Calculated properties

When CdSn2Se2Te (C2) (C2 order with 50% unlike pairs) is calculated with DFT-PBEsol, the formation energy is -0.38 eV/atom.

We ran rSCAN on Hf2ZrCr2N5 (I4/mmm) and found that its density of states within about 0.2 eV of the Fermi level is 0.293 states/eV per atom, its spin polarisation near the Fermi level is 23.02 % and its largest spin moment on one atom is 2.977 μB.

We ran HSEsol on HfTiS2Se2 (C2) and found that its calculated smallest direct gap is 2.498 eV.

We ran PET-OMAD-S (machine-learned potential) on chalcopyrite GaCuSe2 (I-42d, #122) ((001) in-plane biaxial strain of +1.6%, no out-of-plane cell relaxation) and found that its lowest optical phonon at the zone centre (negative if imaginary) is 63.32 cm⁻¹.

We ran DFT-PBE on Hf2GeSiO8 (I-4, #82) ((100) biaxial strain, ε = +1%) and found that its hole mass (harmonic mean over directions) is 1.450 m_e, its energy relative to the unstrained cell is 2.274 meV/atom and its mean in-plane stress, positive in tension is 3.642 GPa.

In experiments on AgBiSe2 (R-3m), the volume is 24.77 Å³/atom (diffraction). We ran DFT-PBEsol on the silver bismuth selenide AgBiSe2 (P3m1, #156) and found that its volume is 30.3 Å³/atom.

When a two-dimensional structure of indium sulfide InS is calculated with DFT-PBEsol, the ionization potential is 6.40 eV.

We ran AM05 on the scandium zinc aluminum oxide ScZnAlO4 (R3m, #160) and found that its electron effective mass is 0.32 m_e.

When ClF3 (Cmc21, #36) is calculated with rev-vdW-DF2 (remark: doubtful), the lattice constant a is 5.381 Å and the lattice constant b is 7.304 Å.

In the lab, unstrained MgSiO3 (Pbca) shows a volume of 10.42 Å³/atom (diffraction). We ran rigid-ion Morse (force field) on MgSiO3 (C2/m, #12) ((001) biaxial strain, ε = +1%) and found that its volume is 9.6 Å³/atom.

We ran DFT-PBEsol on Pd3PtGe2Ga2 (Pm, #6) (fixed Pd3PtGe2Si2 cell) and found that its density of states at the Fermi level is 0.300 states/eV per atom.

We ran DFT (LDA) on Pt3Pd3Si2 (Pmmm) and found that its density of states within about 0.2 eV of the Fermi level is 0.326 states/eV per atom.

We ran PET-OMat-S (machine-learned potential) on the cobalt iron nitride CoFeN2 (P-4m2, #115) and found that its volume is 9.5 Å³/atom.

When cubic Ti2MgO4 ((001) biaxial strain, ε = +1%) is calculated with DFT (r2SCAN), the magnetic moment is 0.28 μB/atom.

Experimentally, unstrained Mn3Sn (phase not stated) has an ordered moment of 3 μB (for Mn, approximate, non-collinear 120 degree order). When the Mn-Sn compound Mn3Sn (I4/mmm, #139) ((001) biaxial strain, ε = +2.4%) is calculated with DFT-PBEsol, the density of states within about 0.2 eV of the Fermi level is 0.632 states/eV per atom, the mean Fermi velocity is 2.606 10⁵ m/s, the spin polarisation near the Fermi level is -63.35 %, the largest spin moment on one atom is 3.158 μB, the energy relative to the unstrained cell is 9.913 meV/atom and the mean in-plane stress, positive in tension is 4.765 GPa.

When TlCl (Pm-3m) is measured, the bulk modulus is 23.6 GPa (cubic, single crystal, 293 K, from single-crystal elastic constants). When CsCl-type TlCl is calculated with DFT-PBE, the bulk modulus is 23 GPa.

When the zinc aluminum sulfide Zn2Al2S5 (P-3m1, #164) is calculated with vdW-DF-C09, the volume is 17.1 Å³/atom.

When the vanadium ruthenium iridium oxide VRu2IrO8 (Imm2, #44) (under 10 GPa) is calculated with DFT (r2SCAN), the volume is 10.0 Å³/atom.

We ran WC on hexagonal Na2CO3 and found that its electron effective mass is 0.62 m_e.

When the Ta-W-Mo compound TaW2Mo (P2/m, #10) ((001) biaxial strain, ε = +2.25%) is calculated with MACE-MPA-0 (machine-learned potential), the energy relative to the unstrained cell is 22.57 meV/atom and the mean in-plane stress, positive in tension is 9.392 GPa.

We ran PET-OMat-S (machine-learned potential) on the yttrium lutetium aluminum oxide YLuAl2O6 (I-42m, #121) (under 5 GPa) and found that its volume is 9.9 Å³/atom.

In the lab, Co (Fm-3m) shows a saturation moment per atom of 1.75 μB (fcc, 0 K). We ran WC on Co (Fm-3m) and found that its magnetic moment is 1.62 μB/atom.

When the Na-In compound NaIn3 (Pm-3m, #221) is calculated with AM05, the shear modulus (Hill average) is 12.80 GPa, the Young's modulus (Hill average) is 33.79 GPa, the elastic constant C11 is 45.55 GPa, the elastic constant C12 is 24.18 GPa, the elastic constant C44 is 14.44 GPa and the Poisson's ratio (Hill average) is 0.320.

When CoPd2Au2Cu (Pm) (-2% biaxial strain in the (001) plane) is calculated with EAM (force field), the energy relative to the unstrained cell is 10.35 meV/atom and the mean in-plane stress, positive in tension is -5.960 GPa.